Calculated properties

| formula | space group | system | measured | theory | remark | volume [Å³ per atom] |
|---|---|---|---|---|---|---|
| PbZnO₂ | #99 | - | - | LDA | - | 16 |
| SrFe₂P₄O₁₄ | #2 | ferromagnetic order | SrFe2P4O14 (P-1): volume = 12.15 Å³/atom (298 K, diffraction) | PBEsol | - | 12 |
| InGa₂Al₃N₆ | #8 | - | - | MACE-MPA-0 (machine-learned potential) | - | 12 |
| Gd₂TiAlO₆ | #123 | - | - | PBEsol | - | 11 |
| A15 Ta₃Sn | - | - | volume = 18.36 Å³/atom (diffraction) | r2SCAN | - | 19 |
| CdHgSeTe | #156 | (0001) plane strained biaxially by -2% | - | PBE | - | 33 |
| antimony telluride | #166 | (0001) plane strained biaxially by -2% | unstrained Sb2Te3 (R-3m): volume = 31.97 Å³/atom (302 K, diffraction) | optB88-vdW | - | 34 |
| NbW₂SnSi₅ | #8 | - | - | r2SCAN | - | 15 |
| Cu₃PTe₄ | #121 | - | - | MACE-MPA-0 (machine-learned potential) | - | 26 |
| Cu2ZnSnS4 | I-4 | - | volume = 20.02 Å³/atom (293 K, diffraction) | r2SCAN | - | 20 |
| Ti₂SO | #44 | under uniaxial strain of -1% in the [100] direction | - | MACE-MPA-0 (machine-learned potential) | - | 13 |
| Ga₂SbAs | #115 | (100) plane strained biaxially by -3% | - | MACE-MPA-0 (machine-learned potential) | - | 26 |
| Sc₂TiAlO₆ | #123 | - | - | PBE | - | 11 |
| B₃NAsSb | #156 | - | - | PBEsol | - | 13 |
| TaWCrC | #164 | under uniaxial strain of -1.2% in the [0001] direction | - | LDA | - | 12 |
| ScHfRu2 | P4/mmm | - | - | PBE | - | 17 |
| WMo3S6Se2 | Cm | at 4 GPa | - | GFN1-xTB (tight binding) | - | 17 |
| PbTaNb₂O₆ | #38 | - | - | MACE-MPA-0 (machine-learned potential) | - | 13 |
| zirconia | #137 | under uniaxial strain of +0.8% in the [100] direction | unstrained ZrO2 (P42/nmc): volume = 11.13 Å³/atom (diffraction) | PET-OMAD-S (machine-learned potential) | - | 11 |
| B2 RuAl | Pm-3m | +2.4% uniaxial strain along [110] | unstrained RuAl (Pm-3m): volume = 13.39 Å³/atom (diffraction) | PET-MAD-S 1.6 (machine-learned potential) | - | 13 |
| MnCoSn₂O₆ | #146 | - | - | PBE | not the ground state | 12 |
| LaYGa₂O₆ | #156 | - | - | MACE-MPA-0 (machine-learned potential) | - | 13 |
| MgZn₄O₅ | #156 | 20% unlike-species pairs, P3m1 ordering | - | PBEsol | - | 12 |
| Pb2SnSe2Te | I4mm | -2.25% uniaxial strain along [100] | - | PBE | - | 31 |